{"compound": "Cd2Al2S2Se3", "space_group": "No. 164", "method": "rev-vdW-DF2", "E_f [eV atom⁻¹]": -0.79}
{"compound": "Mn4Fe2PbGa", "space_group": "No. 115", "method": "DFT (PBEsol)", "remark": "not the ground state; doubtful: the cells may be in different spin or electronic states, so their differences needn't come from the stated change", "volume per atom [Å3/atom]": 12.7}
{"compound": "Ni3Se", "space_group": "No. 63", "method": "r2SCAN meta-GGA", "remark": "doubtful: it relaxed to a cell whose proportions differ from the given one's by over 8%", "density of states N(E) averaged over approximately E_F ± 0.2 eV [states/eV per atom]": 0.965}
{"compound": "Ba2SrI6", "space_group": "P-62m", "method": "r2SCAN meta-GGA", "computed E_g (direct) [eV]": 3.306}
{"compound": "Fe2Pt", "space_group": "No. 164", "system": "at 20 GPa", "method": "DFT (PBEsol)", "density of states N(E) averaged over approximately E_F ± 0.2 eV [states/eV per atom]": 1.171, "spin polarisation near the Fermi level [%]": -69.72, "maximum spin magnetic moment on a single atom [μB]": 2.738}
{"compound": "PbPdSe2O6", "space_group": "No. 15", "system": "on the lattice of BaPdSe2O6", "method": "DD-RSH-CAM", "computed E_g (direct) [eV]": 5.171}
{"compound": "MoCo5Si4", "space_group": "No. 123", "method": "DFT (PBEsol)", "lowest optical-branch frequency at the BZ center (negative for an imaginary mode) [cm^-1]": 79.30}
{"compound": "Sn2GeC", "space_group": "No. 187", "method": "mBEEF", "remark": "doubtful: it includes the strain energy of another functional's geometry", "E_f [eV atom⁻¹]": 0.70}
{"compound": "Ta2Ir5Fe", "space_group": "No. 38", "method": "PET-OMat-S (machine-learned potential)", "remark": "without LO-TO splitting", "ω_max(Γ) [cm^-1]": 208}
{"compound": "stannite Cu2CdSnSe4", "system": "-3% uniaxial strain along [100]", "method": "BEEF-vdW", "volume per atom [Å3/atom]": 26.0, "measured": "unstrained Cu2CdSnSe4 (I-42m): volume = 24.26 Å³/atom (diffraction)"}
{"compound": "Ag2CuAlSe4", "space_group": "No. 82", "method": "DFT (PBEsol)", "volume per atom [Å3/atom]": 23.2}
{"compound": "N-Nb2O5", "system": "-3.6% biaxial strain in the (001) plane", "method": "DFT (PBEsol)", "remark": "doubtful: the cell isn't fully relaxed", "volume per atom [Å3/atom]": 13.2, "measured": "unstrained Nb2O5 (C2/c): volume = 11.91 Å³/atom (diffraction)"}
{"compound": "Sc6ZnS2", "space_group": "No. 190", "method": "r2SCAN meta-GGA", "density of states N(E) averaged over approximately E_F ± 0.4 eV [states/eV per atom]": 0.979, "energy difference ΔE with respect to the P-62m arrangement having 0% dissimilar-atom pairs [meV atom⁻¹]": -41.29}
{"compound": "Cd2InVAs4", "space_group": "No. 82", "method": "DFT (PBEsol)", "E_f [eV atom⁻¹]": 0.02}
{"compound": "Na2NiSnO4", "space_group": "No. 10", "system": "spins up-up-down", "method": "HSE06 hybrid DFT", "maximum spin magnetic moment on a single atom [μB]": 1.704, "magnetic energy difference E − E(FM start) [meV per Ni atom]": -1.699}
{"compound": "In2AlP3", "space_group": "No. 8", "method": "mBJ", "computed electronic band gap [eV]": 2.25}
{"compound": "ScAg2SbS4", "space_group": "P2/m", "method": "r2SCAN meta-GGA", "strong optical absorption onset E_onset at 10 μm⁻¹ [eV]": 1.623, "reflectivity at 589 nm [%]": 43.16, "optical constant n at 589 nm": 3.931, "optical extinction coefficient at a wavelength of 589 nm": 1.830, "optical constant n at 193 nm": 1.492, "optical extinction coefficient at a wavelength of 193 nm": 1.685}
{"compound": "Mn3Co5Pd2", "space_group": "No. 156", "method": "PET-OMat-S (machine-learned potential)", "E_f [eV atom⁻¹]": 0.11}
{"compound": "ScMnCl5", "space_group": "No. 15", "system": "spins parallel", "method": "HSE06 hybrid DFT", "maximum spin magnetic moment on a single atom [μB]": 4.286}
{"compound": "Ni6Mn5Fe", "space_group": "C2/m", "method": "MEAM (force field)", "volume per atom [Å3/atom]": 11.7}
{"compound": "NbO", "space_group": "No. 221", "system": "+0.75% uniaxial strain along [111]", "method": "r2SCAN meta-GGA", "a-axis lattice constant [Å]": 4.222, "mass density [g/cm3]": 7.211, "average distance from each atom to its closest neighbor [Å]": 2.111, "d_min(O–first shell) [Å]": 2.111, "first-shell O bond distance (max.) [Å]": 2.111, "avg. transverse strain ε_T [%]": -0.223, "measured": "unstrained NbO (Pm-3m): density = 7.3 g/cm³ (X-ray); unstrained NbO (vacancy-ordered rocksalt (NbO), Pm-3m): a = 4.21 Å"}
{"compound": "Fe2TlSe2", "space_group": "No. 139", "method": "HSE06 hybrid DFT", "maximum spin magnetic moment on a single atom [μB]": 3.186}
{"compound": "ZrNiSi3", "space_group": "Cmmm", "method": "DFT (PBEsol)", "computed electronic band gap [eV]": 0.00}
{"compound": "Ni2CoAl4", "space_group": "No. 123", "method": "r2SCAN+rVV10", "volume per atom [Å3/atom]": 13.0}
{"compound": "Ir4Mn", "space_group": "No. 12", "system": "at 8 GPa", "method": "r2SCAN meta-GGA", "volume per atom [Å3/atom]": 13.8}
{"compound": "Ti3CoPt2Si3", "space_group": "No. 156", "system": "+2% biaxial strain in the (0001) plane", "method": "revTPSS", "density of states N(E) averaged over approximately E_F ± 0.2 eV [states/eV per atom]": 0.629}
{"compound": "CuAu-type NbIr", "system": "-0.8% biaxial strain in the (100) plane", "method": "PET-MAD-S 1.6 (machine-learned potential)", "ΔE vs. the undeformed cell [meV atom⁻¹]": 2.222, "average in-plane stress (σ_xx + σ_yy)/2 (tensile > 0) [GPa]": -2.842}
{"compound": "Ba5Hg", "space_group": "C2/m", "method": "SOGGA", "E_f [eV atom⁻¹]": -0.18}
{"compound": "Nb2MoNi", "space_group": "Fm-3m", "method": "r2SCAN meta-GGA", "volume per atom [Å3/atom]": 15.6}
{"compound": "ordered In0.75Ga0.25P0.75Sb0.25", "space_group": "No. 38", "method": "DFT (PBEsol)", "remark": "without LO-TO splitting", "ω_max(Γ) [cm^-1]": 323}
{"compound": "TiMoSi6C8", "space_group": "R3m", "method": "GFN1-xTB (tight binding)", "density of states N(E) averaged over approximately E_F ± 0.4 eV [states/eV per atom]": 0.387}
{"compound": "CoSn", "space_group": "No. 221", "system": "on the lattice of CoAl", "method": "r2SCAN-L", "remark": "doubtful", "net magnetic moment μ [μ_B/atom]": 0.01}